HfO$_6$SnSr$_2$ (space group I4/m) | DFT (LDA) | lowest optical phonon at the zone centre (negative if imaginary) -59.93 cm⁻¹
antifluorite Mg$_2$Pb, +2% uniaxial strain along [110] | PET-OMat-S (machine-learned potential) (remark: without LO-TO splitting) | highest zone-center phonon 194 cm⁻¹
WC-type NW | SCAN | volume 10.0 Å³ per atom; vs measured: volume = 10.23 Å³/atom (diffraction)
AlGa$_2$Sb$_3$ (space group Imm2) | DFT-PBEsol | lowest optical phonon at the zone centre (negative if imaginary) 53.31 cm⁻¹
PtSiCSn (space group P3m1) | DFT-PBE | volume 16.7 Å³ per atom
HgMg$_3$S$_2$Se$_2$ (space group Pmm2) | PET-MAD-S 1.6+D3(BJ) (machine-learned potential) | volume 24.9 Å³ per atom
BaSe$_2$ (space group I4/mmm) | PBE+D3 | computed band gap 0.98 eV
O$_6$PbSrZr$_2$ (space group P4/mmm) | DFT-r2SCAN | density 6.633 g/cm³ | mean distance to the nearest neighbour 2.245 Å | lattice constant a 4.155 Å | lattice constant c 8.314 Å | mean distance from the Zr site to its 6 nearest neighbours 2.078 Å
C$_2$Mn$_5$ (space group C2/c), +1.5% biaxial strain in the (001) plane | MACE-MPA-0 (machine-learned potential) | energy relative to the unstrained cell 4.439 meV/atom | mean in-plane stress, positive in tension 5.154 GPa
Ca$_8$CdMgSe$_{10}$ (space group P3m1) | MACE-MPA-0 (machine-learned potential) | elastic constant C44 20.38 GPa | Poisson's ratio (Hill average) 0.352 | longitudinal speed of sound in a polycrystal 4.204 km/s | transverse speed of sound in a polycrystal 2.011 km/s | elastic Debye temperature 213.4 K
GaTe, sheet | DFT-PBE | mean distance to the nearest neighbour 2.588 Å | height between the outermost atoms 5.014 Å | lattice constant a 4.138 Å | mean distance from the Te site to its 3 nearest neighbours 2.707 Å
SeTeZn$_2$ (space group P3m1) | DFT (LDA) | formation energy -0.50 eV per atom
Al$_2$AsSb (space group P$\bar{4}$m2), -1% biaxial strain in the (001) plane | DFT-HSE06 | computed band gap 1.40 eV
Na4SSe (space group Amm2) | SevenNet-l3i5 (machine-learned potential) | volume 22.3 Å³ per atom
SbNbAs2Cl2 (space group P3m1) | vdW-DF-C09 | computed band gap 0.00 eV
In$_3$PSb$_2$ (space group P3m1) | WC | density of states within about 0.2 eV of the Fermi level 0.057 states/eV per atom
Ge$_2$WZr (space group Immm) | WC | density of states within about 0.2 eV of the Fermi level 0.525 states/eV per atom | mean Fermi velocity 5.775 10⁵ m/s
hexagonal B$_2$Hf | DFT-PBE | lattice constant a 3.143 Å | lattice constant c 3.487 Å | density 11.14 g/cm³ | mean distance to the nearest neighbour 2.049 Å; vs measured: a = 3.141 Å (hexagonal), density = 11.2 g/cm³ (ceramic, bulk density)
KBiO2 (space group R-3m) | DFT-PBEsol | hole mass (harmonic mean over directions) 2.439 m_e
AlGaPSb (space group Pmm2) | PET-OMat-S (machine-learned potential) (remark: without LO-TO splitting) | highest zone-center phonon 381 cm⁻¹
GeO$_4$Si (space group C222$_1$), +2% uniaxial strain along [001] | DFT-PBEsol | lattice constant a 7.032 Å | lattice constant b 7.037 Å | lattice constant c 7.137 Å | density 3.098 g/cm³ | mean distance to the nearest neighbour 1.661 Å | shortest distance from Ge to its first shell of neighbours 1.759 Å
zinc-blende BP (space group F-43m), -4.5% biaxial strain in the (111) plane, other dimensions held | DFT-PBEsol | mean distance to the nearest neighbour 1.889 Å | shortest distance from B to its first shell of neighbours 1.889 Å | longest distance from B to its first shell of neighbours 1.931 Å
CuSe (space group P4/nmm) | r2SCAN+rVV10 | volume 18.9 Å³ per atom; vs measured: CuSe (P63/mmc): volume = 19.31 Å³/atom (diffraction)
AlAsGaP (space group Pmm2) | GW (G0W0 from PBE) | computed smallest direct gap 2.078 eV
F$_4$KY (space group R$\bar{3}$m), -3.6% uniaxial strain along [11-20] | DFT-PBEsol | lattice constant c 20.91 Å | density 3.653 g/cm³ | mean distance to the nearest neighbour 2.272 Å | shortest distance from Y to its first shell of neighbours 2.142 Å | longest distance from Y to its first shell of neighbours 2.378 Å | mean transverse strain 1.170 %; vs measured: unstrained F4KY (phase not stated): density = 3.6 g/cm³
HfO$_4$Zr (space group P$\bar{4}$m2) | DFT-PBE (remark: without LO-TO splitting) | highest zone-center phonon 637 cm⁻¹
O$_2$Ti (space group Fd$\bar{3}$m), at 1.5 GPa | GFN1-xTB (tight binding) (remark: doubtful) | hole mass (harmonic mean over directions) 2.227 m_e; vs measured: O2Ti (anatase, I41/amd) at ambient pressure: hole mass = 0.8 m_e
MoTe$_4$W (space group P$\bar{6}$m2), -1.6% biaxial strain in the (0001) plane | GLLB-SC | computed band gap 1.00 eV
zeta′-Au$_5$Sn, -1.5% biaxial strain in the (0001) plane | PET-OMat-S (machine-learned potential) | energy relative to the unstrained cell 2.496 meV/atom | mean in-plane stress, positive in tension -1.460 GPa
Li3Al2 (space group R-3m), +3.6% biaxial strain in the (11-20) plane | DFT-r2SCAN | volume 17.2 Å³ per atom
HfS$_4$Ti (space group P2$_1$/m) | MACE-MPA-0 (machine-learned potential) | shear modulus (Hill average) 33.27 GPa | Young's modulus (Hill average) 86.76 GPa | Poisson's ratio (Hill average) 0.304 | longitudinal speed of sound in a polycrystal 4.796 km/s | transverse speed of sound in a polycrystal 2.545 km/s | elastic Debye temperature 316.8 K
AlAs$_2$Ga$_3$Sb$_2$ (space group Cm) | AM05 (remark: doubtful: it includes the strain energy of another functional's geometry) | formation energy -0.18 eV per atom